Crystal & Space group & Case & Theory & Remark & Result & experiment \\
\hline
ordered HfGe0.5Sn0.5 & R3m, no. 160 & - & GGA-PBE & - & density of states within about 0.2 eV of the Fermi level 0.492 states/eV per atom; mean Fermi velocity 4.368 10⁵ m/s; shear modulus (Hill average) 40.13 GPa; Young's modulus (Hill average) 104.5 GPa; elastic constant C11 114.1 GPa; elastic constant C12 58.16 GPa & - \\
MnFe2CoB2 & Cm, no. 8 & - & GGA-PBE & - & lattice constant a 7.064 Å; lattice constant b 4.179 Å; lattice constant c 5.038 Å; density 7.736 g/cm³; mean distance to the nearest neighbour 2.130 Å; β of the conventional cell 134.5 ° & - \\
ordered Mg0.25Zn0.75Te & P3m1, no. 156 & - & SevenNet-l3i5+D3(BJ) (machine-learned potential) & - & volume 29.6 Å³/atom & - \\
Ca2TiZrO6 & P4/mcc & - & rigid-ion Morse (force field) & - & lowest optical phonon at the zone centre (negative if imaginary) -143.5 cm⁻¹ & - \\
cubic NbN & - & - & rVV10 & - & volume 11.1 Å³/atom & volume 10.57 Å³/atom (diffraction) \\
rhombohedral BiAlO3 & R3c, no. 161 & biaxially strained by -1% in the (0001) plane & GGA-PBEsol & doubtful & hole mass (harmonic mean over directions) 1.446 m_e & - \\
Ag4PdCuSn2 & Pm, no. 6 & - & PET-OMat-S (machine-learned potential) & - & shear modulus (Hill average) 20.25 GPa; Young's modulus (Hill average) 56.39 GPa & - \\
MnFe4Co3 & Cmm2 & +1.5% biaxial strain in the (001) plane & MACE-MPA-0 (machine-learned potential) & - & volume 11.8 Å³/atom & - \\